Task: estimate the LC-ωPBE result for PbSe2 in Pnnm.
Answer: computed E_g^dir 5.259 eV

Task: estimate the PBEsol result for CuAlSi2O6 in R32.
Answer: m_e* 0.35 m_0

Q: What does LDA give for Ga4CO4 in I-4 ([110] axis strained by +1.5%, remaining dimensions unchanged)?
A: The computed E_g^dir is 2.094 eV.

Task: estimate the LDA result for MgGaAlSeSTe2 in P1 (+1% biaxial strain in the (010) plane).
Answer: computed E_g^dir 1.731 eV

Q: What does r2SCAN+SOC give for Hf2ZrTi3N6 in C2/m (uniaxially strained by +0.8% along [100])?
A: The density of states within about 0.4 eV of the Fermi energy is 0.387 states/eV per atom, the energy relative to the unstrained structure is 0.825 meV atom⁻¹ and the uniaxial normal stress (compression negative) is 3.126 GPa.

Task: estimate the PET-OMAD-S (machine-learned potential) result for NaSbSSe in R3m.
Answer: bulk modulus B_0 39 GPa

Task: estimate the MACE-MPA-0 (machine-learned potential) result for NiPd3Zn4As4 in P-43m.
Answer: bulk modulus B_0 97 GPa

Q: What does PBEsol give for MgZrIrIn in F-43m?
A: The average volume per atom is 17.6 Å³/atom.

Task: estimate the rVV10 result for Au2Al2Se3S in Pm.
Answer: computed E_g^dir 1.637 eV

Q: What does r²SCAN give for B19 MoIr in Pmma (+2% biaxial strain in the (001) plane, other dimensions held)?
A: The density of states within about 0.2 eV of the Fermi energy is 0.677 states/eV per atom, the ⟨v_F⟩ is 5.731 10⁵ m/s, the energy relative to the unstrained structure is 28.57 meV atom⁻¹ and the average in-plane normal stress (+ tensile, − compressive) is 14.60 GPa.

Q: What does PBEsol give for Sc3InYN5 in R3m?
A: The c13 is 98.47 GPa, the c33 is 383.4 GPa, the c44 is 114.0 GPa, the Poisson's ratio (Voigt–Reuss–Hill average) is 0.231, the longitudinal wave velocity of the polycrystalline aggregate is 8.064 km s⁻¹ and the S-wave velocity of the polycrystalline material is 4.767 km s⁻¹.

Q: What does LDA give for Ir2NiSi6 in P-3m1?
A: The E_f is -0.52 eV per atom.

Q: What does N12-SX give for Ag3In in P-6m2 (remark: doubtful)?
A: The ⟨v_F⟩ is 13.58 10⁵ m/s.

Q: What does PBEsol give for Cs2Ga2As2O in C2/m ([100], [010] shear strain component = +6.75%)?
A: The softest optical mode frequency at q = 0 (negative if unstable) is 48.89 cm^-1.

Task: estimate the WC result for VRuFe4 in F-43m (using the TaRuFe4 cell parameters) (remark: doubtful).
Answer: net spin moment 1.32 μB per atom

Task: estimate the PET-OMAD-S (machine-learned potential) result for CuAu-ordered InCuS2 in P-4m2.
Answer: average volume per atom 20.8 Å³/atom
Experiment gives InCuS2 (I-42d) a volume of 21.22 Å³/atom (diffraction).

Task: estimate the r²SCAN result for In5As2Sb3 in Imm2.
Answer: E_f -0.29 eV per atom

Task: estimate the PBEsol result for Pb4ZnS3Se2 in I4mm.
Answer: computed energy band gap 0.21 eV

Task: estimate the PBEsol result for Rh3AgGa2 in P4/mmm.
Answer: density of states within about 0.4 eV of the Fermi energy 0.504 states/eV per atom and frequency of the highest optical mode at Γ in the computed cell 258.2 cm^-1

Q: What does r²SCAN give for half-Heusler TiPtGe (under biaxial strain of +1.6% in the (001) plane, other dimensions fixed)?
A: The mean nearest-neighbour distance is 2.604 Å, the shortest Pt–neighbor distance in the first coordination shell is 2.604 Å and the longest Pt bond length in the first coordination shell is 2.604 Å.

Task: estimate the PET-MAD-S 1.6 (machine-learned potential) result for Pb3MgS4 in R-3m.
Answer: average volume per atom 24.4 Å³/atom

Task: estimate the PET-OMAD-S (machine-learned potential) result for CuInTe2 in I-42d.
Answer: softest optical mode frequency at q = 0 (negative if unstable) 46.22 cm^-1

Task: estimate the r²SCAN result for Bi2Se3 in R-3c.
Answer: average volume per atom 31.5 Å³/atom
When Bi2Se3 (R-3m) is measured, the volume is 28.38 Å³/atom (diffraction).

Task: estimate the r²SCAN result for YInSiGeO7 in P1.
Answer: average volume per atom 12.9 Å³/atom

Task: estimate the r²SCAN result for Sr3Fe2O5 in Immm (pressurized to 2 GPa).
Answer: softest optical mode frequency at q = 0 (negative if unstable) 89.17 cm^-1

Q: What does LDA give for K2HfTeO6 in Fm-3m (uniaxially strained by -1.2% along [001])?
A: The computed energy band gap is 2.46 eV.

Q: What does HSEsol give for TiAu2Al in P6_3/mmc?
A: The density of states within about 0.2 eV of the Fermi energy is 0.427 states/eV per atom.

Q: What does PBEsol give for Sc6CoNi3Zn2 in I4mm ((001) biaxial strain, ε = +1.6%) (remark: without LO-TO splitting)?
A: The maximum zone-center phonon frequency (no LO-TO splitting) is 277 cm^-1.

Task: estimate the HSE06 result for Sr2PdSn3 in Cm.
Answer: density of states within about 0.2 eV of the Fermi energy 0.232 states/eV per atom, modulus of rigidity (Hill average) 29.33 GPa, E_VRH 73.76 GPa, Poisson's ratio (Voigt–Reuss–Hill average) 0.257, longitudinal wave velocity of the polycrystalline aggregate 3.746 km s⁻¹ and S-wave velocity of the polycrystalline material 2.141 km s⁻¹

Task: estimate the LDA result for PdCuSc2 in Fm-3m.
Answer: density of states within about 0.2 eV of the Fermi energy 0.715 states/eV per atom and ⟨v_F⟩ 4.890 10⁵ m/s

Task: estimate the r²SCAN result for Cu2GaBS4 in I-4.
Answer: average volume per atom 16.3 Å³/atom

Q: What does PBEsol give for AlVO4 in F-43m?
A: The bulk modulus B_0 is 97 GPa.